| Crystal | Symmetry | Case | Theory | Remark | Volume [Å³ per atom] | measured |
|---|---|---|---|---|---|---|
| AlAgTe2 | #166 | - | DFT-PBE | - | 25.1 | AlAgTe2 (I-42d): volume 29.31 Å³/atom (diffraction) |
| Sr3SiSe | #156 | at 2 GPa | DFT-PBEsol | - | 30.8 | - |
| SnGeS4 | I-4 | - | DFT-PBEsol | - | 25.4 | - |
| Ni2SrAs2 | #139 | - | SCAN | - | 17.8 | - |
| CuMgO2 | #156 | - | DFT-PBEsol | - | 11.5 | - |
| SnPbS2 | #166 | - | SevenNet-0 (machine-learned potential) | - | 26.1 | - |
| Mo2W2S3Se5 | #156 | at 2 GPa | PET-OMAD-S+D3(BJ) (machine-learned potential) | - | 17.4 | - |
| Al2GaN3 | #156 | P3m1 ordering, 33% unlike pairs | PET-MAD-S 1.6 (machine-learned potential) | - | 10.7 | - |
| VTiNb2O8 | #8 | -2.4% (001) biaxial strain | DFT-PBEsol | - | 12.1 | - |
| AlGaLi2O4 | #12 | - | rSCAN | - | 8.4 | - |
| γ-Si3N4 | - | at 1.5 GPa | GFN1-xTB (tight binding) | - | 9.0 | Si3N4 (P63/m) at ambient pressure: volume 10.39 Å³/atom (150 K, diffraction) |
| Co12TaTi3 | #166 | - | DFT (LDA) | - | 10.8 | - |
| Ag2La | #191 | - | DFT-PBEsol | - | 23.3 | - |
| L12 GaPt3 | - | +0.75% strain applied along the [111] axis | PET-OMat-S (machine-learned potential) | - | 15.3 | unstrained GaPt3 (P4/mbm): volume 14.76 Å³/atom (diffraction) |
| MnTiCa2O6 | #123 | at 12 GPa | SevenNet-l3i5 (machine-learned potential) | not the ground state | 10.7 | - |
| bcc Ta | - | at 2 GPa | DFT-PBEsol | - | 17.5 | Ta (Im-3m) at ambient pressure: volume 18.01 Å³/atom (diffraction) |
| Zn2MgS3 | #156 | - | rSCAN | - | 20.5 | - |
| KBe2BO3F2 | R32 | at 10 GPa | DFT-PBEsol | - | 8.9 | KBe2BO3F2 (R32) at ambient pressure: volume 11.78 Å³/atom (diffraction) |
| Rb3TiF7 | P4/mbm | +0.5% biaxial strain in the (001) plane | SevenNet-l3i5 (machine-learned potential) | - | 19.0 | unstrained Rb3TiF7 (P4/mbm): volume 18.28 Å³/atom (diffraction) |
| Zr2PbBaO6 | #8 | -1.5% (100) biaxial strain | SevenNet-l3i5 (machine-learned potential) | - | 15.1 | - |
| Bi3Te2Se | #156 | -2.4% (0001) biaxial strain | PET-MAD-S 1.6+D3(BJ) (machine-learned potential) | - | 32.7 | - |
| cubic WO3 | - | -3% strain applied along the [110] axis | DFT-PBEsol | - | 13.5 | unstrained WO3 (P21/c): volume 13.22 Å³/atom (diffraction) |
| PTaO4 | #65 | - | SevenNet-0 (machine-learned potential) | - | 9.8 | - |
| vacancy-ordered double perovskite SnRb2Cl6 | - | -3% strain applied along the [110] axis | DFT-PBEsol | - | 28.2 | unstrained SnRb2Cl6 (Fm-3m): volume 28.94 Å³/atom (diffraction) |